Compound; Symmetry; Method; Magnetic moment [μB/atom]; measured
UAs2; P4/nmm; r2SCAN; 0.00; -
IrLa₂MgO₆; #148; r2SCAN; 0.10; -
MnPt₅Zn₂; #139; r2SCAN; 0.00; -
Ge₇Ti₁₀; #162; r2SCAN; 0.00; -
Li₂PaSe₃; #71; r2SCAN; 0.00; -
K2Cr2TiTe6; C2/m; r²SCAN+rVV10; 0.55; -
MnO₄V; #12; r²SCAN+U; 0.00; -
CeCl₂F₄; #10; r²SCAN+rVV10; 0.00; -
As₂CePd₂; #139; r2SCAN; 0.18; saturation moment per atom 0.4 μB (tetragonal ThCr2Si2-type, single crystal, in a saturating field, 2 K, isothermal magnetisation)
EuGe₄Ni₉; #140; r2SCAN; 0.00; -
FeNi₈Si₂; #71; r2SCAN; 0.00; -
B₄CaMn; #55; r2SCAN; 0.00; -